PET-MAD-S 1.6 (machine-learned potential) predicts that MgZnO2 (space group P-4m2) (remark: without LO-TO splitting) has a highest optical phonon frequency at Γ of 544 cm⁻¹.
PET-OMat-S (machine-learned potential) gives aluminium arsenide (-3% equibiaxial strain in (001)) (remark: without LO-TO splitting) a highest optical phonon frequency at Γ of 364 cm⁻¹. In the lab, unstrained AlAs (zinc blende, F-43m) shows a highest zone-centre phonon of 363 cm⁻¹ (Raman).
GGA-PBEsol gives CoAgCu3 (space group I4mm, tetragonal) (-0.8% equibiaxial strain in (001)) an atomic volume of 12 Å3/atom.
r²SCAN predicts that Ag2PbSiS4 (space group C2/m) has a computed energy band gap of 0.5 eV. Experimentally, Ag2PbSiS4 (orthorhombic) has a band gap of 1.87 eV.
GGA-PBE predicts that Co2NiCu (space group Cm, monoclinic) has a magnetization M of 0.9 μ_B/atom.
PET-OMAD-S (machine-learned potential) predicts that GaAlAs2 (space group Pmc2_1, orthorhombic) has an atomic volume of 23 Å3/atom.
HSE06@PBE predicts that cubic perovskite caesium lead bromide (+5.4% shear, axes [110] and [001]) has a computed minimum direct band gap of 1.860 eV.
r2SCAN0 gives Cs2TeSe2 (space group Cmc21) (+1.6% uniaxial strain along [010], other dimensions held) a computed minimum direct band gap of 2.442 eV.
PBE+D3(BJ) predicts that Ti3ReS4Se4 (space group P-6m2, hexagonal) has a ρ of 5.527 g/cc, a ⟨d_NN⟩ of 2.465 angstrom, a cell length a of 3.346 angstrom, a c-axis lattice parameter of 23.98 angstrom and an average Ti-site bond length (6 nearest neighbors) of 2.503 angstrom.
GGA-PBEsol predicts that BST 50/50 (space group Amm2, orthorhombic) (+1.2% equibiaxial strain in (001)) has a cell length a of 7.932 angstrom, a unit cell dimension b of 5.646 angstrom, a c-axis lattice parameter of 5.556 angstrom, a ρ of 5.562 g/cc, a ⟨d_NN⟩ of 2.062 angstrom and a shortest O nearest-neighbour distance of 1.879 angstrom.
GGA-PBE gives Nb3VB4 (space group Pm, monoclinic) a ρ of 7.081 g/cc, a ⟨d_NN⟩ of 2.106 angstrom, a cell length a of 4.618 angstrom, a unit cell dimension b of 3.128 angstrom, a c-axis lattice parameter of 6.054 angstrom and a β (conventional cell) of 90.78 deg.
rVV10 predicts that B2NP (space group P-6m2, hexagonal) has a cell length a of 2.928 angstrom, a c-axis lattice parameter of 6.852 angstrom, a ρ of 2.174 g/cc and a ⟨d_NN⟩ of 1.690 angstrom.
PET-MAD-S 1.6 (machine-learned potential) predicts that KTiPBr2 (space group P-6m2) has a bulk modulus of 41 GPa.
r²SCAN predicts that MgCdSn2O6 (space group R3, rhombohedral) has an atomic volume of 12 Å3/atom.
GGA-PBEsol predicts that In5P3As2 (space group I-4m2) has a ρ of 5.123 g/cc, a ⟨d_NN⟩ of 2.570 angstrom, a cell length a of 4.216 angstrom, a c-axis lattice parameter of 29.79 angstrom and an average As-site bond length (4 nearest neighbors) of 2.616 angstrom.
GGA-PBEsol gives Sn3Ge3N8 (space group Pm, monoclinic) a CBM effective mass of 0.16 m_e.